First-principles data

TlO4Cl (space group F-43m), biaxially strained by -1.5% in the (001) plane by PET-OMAD-S (machine-learned potential) => mean atomic volume 18 Å³ per atom [measured: unstrained TlO4Cl (F-43m): volume = 18.36 Å³/atom (diffraction)]
TaNb3Co12 (space group Pmm2) by SevenNet-0 (machine-learned potential) => heat of formation -0.2 eV atom⁻¹
MnCo (space group Pm-3m) by MACE-MPA-0 (machine-learned potential) => polycrystalline P-wave velocity 6.342 km s⁻¹, vt (polycrystal) 3.640 km s⁻¹, Debye temperature derived from elastic moduli 527.5 K
Hg2SO4 (space group P2/c), -3% equibiaxial strain in (001), other strain components zero by r²SCAN+D3(BJ) => reciprocal of the direction-averaged inverse hole effective mass 0.508 m₀, strain energy per atom 13.33 meV per atom, mean in-plane normal stress in the tension-positive convention -3.994 GPa
K2WO4 (space group C2/m), +0.8% biaxial strain in the (001) plane by PBE0@PBE => calculated E_gap 7.0 eV
Sr2TiRuO6 (space group P4/mmm), biaxially strained by -2.4% in the (100) plane by DFT-PBEsol => density of states N(E) averaged over approximately EF ± 0.2 eV 0.350 states/eV per atom, maximum atom-resolved spin moment 0.000 Bohr magnetons
ordered Sn0.75Si0.25O2 (space group C2) by DFT-PBEsol => mean atomic volume 13 Å³ per atom
Ti6BSnSi (space group P-6) by DFT-PBEsol => a 6.903 Å, cell length c 3.338 Å, ρ 5.363 g/cm3, average distance from each atom to its closest neighbor 2.496 Å
IrCo2Cu2Al10 (space group P4mm), +3% equibiaxial strain in (001), other strain components zero by rSCAN => calculated E_gap 0.0 eV
ordered Si0.5Sn0.5 (space group P3m1), biaxially strained by -1% in the (0001) plane by GFN1-xTB (tight binding) => mean atomic volume 27 Å³ per atom
Zr2InC MAX phase, -3% uniaxial deformation along [0001] by DFT-PBEsol => mean atomic volume 18 Å³ per atom
ordered BiSbS1.5Se1.5 (space group R3m), +0.5% uniaxial deformation along [1-100] by revPBE+D3 => mean atomic volume 27 Å³ per atom
fluorite CaF2 by PET-MAD-S 1.6+D3(BJ) (machine-learned potential) => heat of formation -4.3 eV atom⁻¹ [measured: formation enthalpy = -1220 kJ/mol (298 K)]
MgHgS2 (space group R3m) by DFT-PBE => reciprocal of the direction-averaged inverse hole effective mass 0.599 m₀
CdZnSiO4 (space group Imma) by MACE-MPA-0 (machine-learned potential) => frequency of the lowest Γ-point optical mode (negative values denote imaginary frequencies) 45.46 cm^-1
hcp Mg by PET-OMat-S (machine-learned potential) => mean atomic volume 23 Å³ per atom [measured: volume = 23.24 Å³/atom (diffraction)]
BPS4 (space group I222), +3.6% biaxial strain in the (001) plane, other dimensions held by rev-vdW-DF2 => strain energy per atom 15.16 meV per atom, mean in-plane normal stress in the tension-positive convention 3.148 GPa
AsTaF8 (space group Cmmm), under 1.5 GPa by PBE+D3(BJ) => mean atomic volume 14 Å³ per atom
Mg14HfSn (space group Amm2) by MS2 (remark: doubtful: it includes the strain energy of another functional's geometry) => heat of formation 0.0 eV atom⁻¹
Li3Ag (space group Fm-3m) by DFT-PBE => heat of formation -0.2 eV atom⁻¹
B3N2P (space group Cm) by rev-vdW-DF2 => a 4.671 Å, lattice constant b 8.183 Å, cell length c 3.284 Å, ρ 2.621 g/cm3, average distance from each atom to its closest neighbor 1.547 Å, cell angle beta (conventional cell) 112.7 deg
A15 V3Si (space group Pm-3n), +0.5% biaxial strain in the (111) plane by PET-MAD-S 1.6 (machine-learned potential) (remark: without LO-TO splitting) => highest Γ-point phonon frequency 360 cm^-1
hexagonal LiO (space group P6_3/mmc), +1.6% [11-20] uniaxial strain, lateral dimensions fixed by HSE06@PBE => calculated E_gap 4.2 eV [measured: unstrained LiO (P63/mmc): optical gap = 3.0 eV (powder, 295 K, UV/Vis diffuse reflectance)]
ordered Sn0.5Ge0.5 (space group P6_3/mmc) by DFT (LDA) => ρ 6.968 g/cm3, average distance from each atom to its closest neighbor 2.846 Å, a 3.846 Å, cell length c 7.119 Å, smallest separation between any tin atom and another atom 2.846 Å